LiAgTaNbO₆ (C2), neutral Nb self-interstitial, cell size N_atoms = 30 by PBE → theoretical widest gap near the Fermi level 1.171 eV, theoretical gap between filled and empty levels 0.165 eV
RbLuSe₂ (R3̄m) by HSEsol → theoretical widest gap near the Fermi level 2.884 eV, theoretical gap between filled and empty levels 2.884 eV
MgZn₅S₄Te₂ (P3m1) by HSE06@PBE → theoretical widest gap near the Fermi level 1.004 eV, theoretical gap between filled and empty levels 1.004 eV
ordered Ga₀.₅Al₀.₅P₀.₇₅As₀.₂₅ (Pm) by PBEsol → theoretical widest gap near the Fermi level 1.155 eV, theoretical gap between filled and empty levels 1.155 eV
ordered Sn₀.₂Si₀.₈C (R3m) by PBE0 → theoretical widest gap near the Fermi level 2.565 eV, theoretical gap between filled and empty levels 2.565 eV
Cs₂SiAs₂ (Ibam) by PBE0@PBE → theoretical widest gap near the Fermi level 2.497 eV, theoretical gap between filled and empty levels 2.497 eV
ordered Ba₀.₅Sr₀.₅FCl (Imma) by LDA → theoretical widest gap near the Fermi level 5.406 eV, theoretical gap between filled and empty levels 5.406 eV
InAlO₃ (R3m), N substituting for O (site 1 of 3), N doping level: 16.7% by PBE+D3(BJ) → theoretical widest gap near the Fermi level 0.948 eV, theoretical gap between filled and empty levels 0.000 eV
SiC (R3m), under +2% of biaxial strain in the (111) plane by r2SCAN+D4 → theoretical widest gap near the Fermi level 1.588 eV, theoretical gap between filled and empty levels 1.588 eV [lab value: unstrained SiC (4H, P63mc): band gap 3.23 eV (approximate)]
InGaAlAs₃ (Imm2), neutral interstitial Li, cell size N_atoms = 30 by r²SCAN → theoretical widest gap near the Fermi level 0.984 eV, theoretical gap between filled and empty levels 0.000 eV
GeO₂ (I4₁/amd) by PBE0@PBE → theoretical widest gap near the Fermi level 4.938 eV, theoretical gap between filled and empty levels 4.938 eV [lab value: GeO2 (rutile, P42/mnm): band gap 4.68 eV (10 K, optical absorption)]
ordered KO₃Br₀.₅Cl₀.₅ (R3m) by r2SCAN+rVV10 → theoretical widest gap near the Fermi level 4.827 eV, theoretical gap between filled and empty levels 4.827 eV
w-BN (P6₃mc) by RPBE → theoretical widest gap near the Fermi level 5.266 eV, theoretical gap between filled and empty levels 5.266 eV [lab value: BN (phase not stated): band gap 6.0 eV]
cubic SrTiO₃ (Pm3̄m), neutral O self-interstitial, cell size N_atoms = 40 by PBE → theoretical widest gap near the Fermi level 1.160 eV, theoretical gap between filled and empty levels 1.160 eV [lab value: undoped SrTiO3 (Pm-3m): band gap 3.2 eV (298 K)]
CuAu-ordered In₀.₅Ga₀.₅P (P4̄m2) by HSE06@PBE → theoretical widest gap near the Fermi level 1.463 eV, theoretical gap between filled and empty levels 1.463 eV [lab value: In0.5Ga0.5P (phase not stated): band gap 1.8 eV]
Hf₂TiSnO₈ (Immm), neutral vacant O site (next to 1 Hf, 1 Sn and 1 Ti), cell size N_atoms = 24 by PBEsol+U → theoretical widest gap near the Fermi level 1.339 eV, theoretical gap between filled and empty levels 1.339 eV
GaP (P3m1), Hg substituting for Ga, substituted fraction x = 1/18 by LDA → theoretical widest gap near the Fermi level 1.101 eV, theoretical gap between filled and empty levels 0.000 eV [lab value: GaP (F-43m): band gap 2.3 eV (p-type)]
LaYH₂O₄ (Pm), neutral vacant O site (site 1 of 4), cell size N_atoms = 32 by HSE06@PBE → theoretical widest gap near the Fermi level 4.013 eV, theoretical gap between filled and empty levels 1.606 eV
Ta2O5 (Cm), neutral O vacancy (site 11 of 11), 42-atom cell by r2SCAN+rVV10 → theoretical widest gap near the Fermi level 1.796 eV, theoretical gap between filled and empty levels 1.564 eV [lab value: Ta2O5 (phase not stated): band gap 4.0 eV (n-type)]
LiBaP (P31m) by PBE0 → theoretical widest gap near the Fermi level 2.093 eV, theoretical gap between filled and empty levels 2.093 eV
W2S3Se (Pmm2) by HSE06 → theoretical widest gap near the Fermi level 1.520 eV, theoretical gap between filled and empty levels 1.520 eV
SnSi3O8 (Cmmm) by HSE06 → theoretical widest gap near the Fermi level 5.455 eV, theoretical gap between filled and empty levels 5.455 eV
La3AgSiS7 (P63) by LDA → theoretical widest gap near the Fermi level 1.668 eV, theoretical gap between filled and empty levels 1.668 eV
Ge₇Si₅ (R3) by optB86b-vdW → theoretical widest gap near the Fermi level 0.303 eV, theoretical gap between filled and empty levels 0.303 eV